{"compound": "ordered InSe0.5S0.5", "space_group": "P6_3mc", "system": "point defect N_S, substitution level 1/8", "method": "DFT-LDA", "cell spin magnetic moment [Bohr magnetons]": 0.969, "largest local spin magnetic moment μ_spin [Bohr magnetons]": 0.430}
{"compound": "HfSnS3Se", "space_group": "Cm", "system": "nanosheet, number of layers: 1", "method": "MACE-MPA-0 (machine-learned potential)", "remark": "doubtful: it includes the strain energy of another functional's geometry", "formation energy per atom [eV per atom]": -0.91}
{"compound": "MgCdZn4O6", "space_group": "P2/m", "method": "PBE0@PBE", "theoretical width of the largest electronic gap close to EF [eV]": 3.069, "theoretical energy of the lowest unoccupied state relative to the highest occupied state [eV]": 3.069}
{"compound": "Ga2Al2P3Cl3", "system": "(100)-oriented slab, thickness: approx. 10 Å, indexing: ordered cell, substitution: Sb for outermost P", "method": "GGA-PBEsol", "ionization potential [eV]": 5.08}
{"compound": "scheelite-type PbMoO4", "system": "(001)-oriented surface, film 9.2 angstroms in thickness", "method": "r2SCAN+rVV10", "ionization potential [eV]": 7.09}
{"compound": "cubic Laves phase SrPd2", "system": "neutral point defect H_i, supercell of 24 atoms, under palladium-rich conditions", "method": "PET-OMat-S (machine-learned potential)", "defect formation enthalpy ΔHf [eV]": -0.24}
{"compound": "MgGeAs2", "space_group": "Pna2_1", "system": "(010)-oriented surface, film 4.2 angstroms in thickness", "method": "PBEsol+D3", "remark": "doubtful: it includes the strain energy of another functional's geometry", "surface energy σ [J m⁻²]": 0.67}
{"compound": "cubic Ag2O", "space_group": "Pn-3m", "system": "(111)-oriented surface, film 10.9 angstroms in thickness", "method": "DFT-LDA", "remark": "doubtful: it includes the strain energy of another functional's geometry", "surface energy σ [J m⁻²]": 0.74}
{"compound": "ordered Mg0.5Cd0.5S", "space_group": "P3m1", "system": "(11-20)-oriented surface, film 4.1 angstroms in thickness", "method": "GGA-PBEsol", "mean nearest-neighbour distance [Å]": 2.393, "distance between the top and bottom atomic planes of the slab [Å]": 2.475, "min. internuclear distance [Å]": 2.370}
{"compound": "W3PdGe2Si3", "space_group": "Fmm2", "method": "GGA-PBE", "DOS near EF (about ±0.4 eV) [states/eV per atom]": 0.539}
{"compound": "YSc3Pt4Bi4", "space_group": "P-43m", "method": "r2SCAN meta-GGA", "S-wave velocity of the polycrystalline material [km s⁻¹]": 2.085, "θD from elastic constants [K]": 242.8}
{"compound": "TlBiCl4", "space_group": "Cmmm", "method": "HSEsol", "theoretical band gap [eV]": 2.22}
{"compound": "WGeSi", "space_group": "Cm", "system": "point defect Sb_Ge (site 3 of 5), with 20% antimony", "method": "r2SCAN meta-GGA", "cell length a [Å]": 8.116, "unit-cell edge length b [Å]": 4.678, "lattice parameter c [Å]": 12.35, "average distance from the dopant site to its 10 nearest neighbors [Å]": 2.740, "volumetric strain based on volume per atom [%]": 3.759}
{"compound": "CuPt-ordered In0.5Ga0.5P", "system": "(11-20)-oriented surface, film 8.1 angstroms in thickness", "method": "GGA-PBEsol", "remark": "doubtful: it includes the strain energy of another functional's geometry", "surface energy σ [J m⁻²]": 0.71}
{"compound": "CuGaSeTe", "space_group": "Cc", "system": "(010)-oriented surface, film 4.1 angstroms in thickness", "method": "GGA-PBEsol", "theoretical Eg^dir [eV]": 1.619, "experimental value": "CuGaSeTe (I-42d): band gap 1.5 eV (film, optical transmittance and reflectance)"}
{"compound": "MnCoGe", "space_group": "P6_3/mmc", "method": "GGA-PBEsol", "DOS near EF (about ±0.2 eV) [states/eV per atom]": 0.770, "spin polarization ratio near the Fermi energy [%]": -10.67, "largest local spin magnetic moment μ_spin [Bohr magnetons]": 2.498, "experimental value": "ordered moment 2.4 μB (hexagonal Ni2In-type, for Mn, NMR)"}